First-principles data

hexagonal SrZn2 (P6/mmm) | HSE06 (remark: without LO-TO splitting) | ω_max(Γ) 141 cm-1
CsCl-type CoFe, -2.4% (110) biaxial strain | MACE-MPA-0 (machine-learned potential) (remark: without LO-TO splitting) | ω_max(Γ) 253 cm-1
Cu3SbTe4 (I-42m) | MACE-MPA-0 (machine-learned potential) (remark: without LO-TO splitting) | ω_max(Γ) 156 cm-1
orthorhombic Co4HfNbSi4 (Cmmm), under uniaxial strain of +0.8% in the [100] direction | MACE-MPA-0 (machine-learned potential) (remark: without LO-TO splitting) | ω_max(Γ) 492 cm-1
cubic ZrRhCoAl (F-43m) | PET-OMat-S (machine-learned potential) (remark: not the ground state; without LO-TO splitting) | ω_max(Γ) 270 cm-1
cubic zinc(II) selenide (Fm-3m), (001)-plane biaxial strain: +3%, cell clamped out of plane | PET-OMat-S (machine-learned potential) (remark: without LO-TO splitting) | ω_max(Γ) 24 cm-1 [expt.: unstrained ZnSe (zinc blende, F-43m): highest zone-centre phonon 205 cm⁻¹ (powder, 300 K, Raman scattering)]
monoclinic VNi5 (C2/m), under uniaxial strain of +0.5% in the [001] direction | r2SCAN (remark: without LO-TO splitting) | ω_max(Γ) 284 cm-1
orthorhombic Cu4AgIn (Cmmm) | r2SCAN (remark: without LO-TO splitting) | ω_max(Γ) 217 cm-1
Ru2CuAl3 (Cmmm), at 7.5 GPa | r2SCAN (remark: without LO-TO splitting) | ω_max(Γ) 417 cm-1
monoclinic SnGe (C2/m), pressure: 4 GPa | PBEsol (remark: without LO-TO splitting) | ω_max(Γ) 285 cm-1
tetragonal indium(III) arsenate (I-4) | PBEsol (remark: without LO-TO splitting) | ω_max(Γ) 842 cm-1
orthorhombic InAl2As3 (Imm2), pressure: 1 GPa | PBEsol (remark: without LO-TO splitting) | ω_max(Γ) 358 cm-1